Simulation summary

Crystal	Symmetry	Case	Method	Volume [Å³/atom]	experiment
W2Mo2CrN5	P-6m2	P3m1 chemical order, 18% hetero-pairs	DFT-r2SCAN	9.8	-
PbBrCl	Cmmm	-	DFT (LDA)	33.4	-
Hf2ZrGe2	P4/mbm	-	PET-OMat-S (machine-learned potential)	19.2	-
ZrCuGe	I4/mmm	-	DFT-r2SCAN	16.3	-
W5Co	Cmmm	-	DFT-PBEsol	14.9	-
Cu2ZnHfS4	Pmn21	-	DFT-PBEsol	19.3	-
TlGaSSe	P63mc	+3.6% uniaxial strain along [11-20]	rev-vdW-DF2	26.6	-
SnF4	C2/c	-	vdW-DF-cx	11.5	SnF4 (I4/mmm): volume = 13.01 Å³/atom (diffraction)
Mg4Pt3In	P4/mmm	-	DFT-r2SCAN	16.8	-
GaBrI2	P-1	at a pressure of 4 GPa	HSE06+D3	31.3	-
Y3Sc3RhPbSi	P-6	-	DFT-r2SCAN	24.0	-
Bi2YS4Cl	C2/m	-	vdW-DF3-opt1	23.8	-